compound, symmetry, case, theory, theoretical band gap [eV], measured
Ta2Se3, P21/m, "(110) surface, 11.9 Å film", DFT-HSE06, 0.23, -
SrNi2Ga2, -, "film, in (001) orientation,, about 9 Å thick, orientation given in the ordered crystal's axes, with platinum in place of the outermost nickel", DFT-HSE06, 0.00, -
ScCoBN, P4/nmm, "(100) surface, 9.9 Å film", DFT-HSE06, 0.00, -
NaLiScSbS4, "P2/m, #10", -, DFT-HSE06, 2.12, -
Mg2ZnCdS3Se, "Amm2, #38", -, HSEsol, 2.54, -
InGaP2, "R-3m, #166", "(11-20) surface, film 4.0 angstroms in thickness", HISS+SOC, 1.39, "bulk InGaP2 (alloy, F-43m): band gap 1.9 eV (295 K)"
Ir3ZnGa2, "P4/mmm, #123", -, DFT-HSE06, 0.00, -
CaTaNO2, I4/mcm, -, r²SCAN+D3(BJ), 1.54, "CaTaNO2 (perovskite, Pnma): optical gap 2.4 eV (powder, 298 K, diffuse reflectance onset)"
RuCoSi2, "P2_1, #4", "(100) surface, film 9.1 angstroms in thickness", DFT-PBEsol, 0.00, -
KHBr2, "I4/mcm, #140", "(100) surface, film 3.6 angstroms in thickness", HISS+SOC, 6.19, -
Ni2As, Fm-3m, "(111) surface, 15.6 Å film", DFT-HSE06, 0.00, -
Zr2Ir2CoNiAl2, "P-4m2, #115", -, DFT-PBEsol, 0.00, -
Ba2SbSnP, "P2_1/m, #11", "(100) surface, film 7.4 angstroms in thickness", DFT-HSE06, 0.81, -
ZrNiGe, "P4/nmm, #129", "(001) surface, film 12.8 angstroms in thickness", DFT-PBEsol, 0.00, -
SrCaAu2Sn2, "P-3m1, #164", "(11-20) surface, film 7.2 angstroms in thickness", HSE12s, 0.00, -
ScNi2Ge2, I4/mmm, "(100) surface, 5.8 Å film", DFT-HSE06, 0.00, -
Nb4SbSe8, "F-43m, #216", "(001) surface, film 15.8 angstroms in thickness", DFT-HSE06, 0.00, -
BaIr2Sn2, "P4/nmm, #129", "(100) surface, film 4.5 angstroms in thickness", TASK, 0.00, -
Sn2PtSe6, "P-31m, #162", "two-dimensional crystal, 2L", DFT-HSE06, 1.95, -
Co2Pd, "P-62m, #189", "(10-10) surface, film 11.7 angstroms in thickness", DFT-HSE06, 0.00, -
HfSbS4, "C2/m, #12", "two-dimensional crystal, 2L", mTASK, 0.00, -
CaRhSb2, P4/nmm, "(100) surface, 4.3 Å film", DFT-HSE06, 0.00, -
CdSnBi2, I-42d, "(110) surface, 7.1 Å film", DFT-HSE06, 0.24, -
Ti2TaRu3, "Cmmm, #65", "(010) surface, film 19.5 angstroms in thickness", optB88-vdW, 0.00, -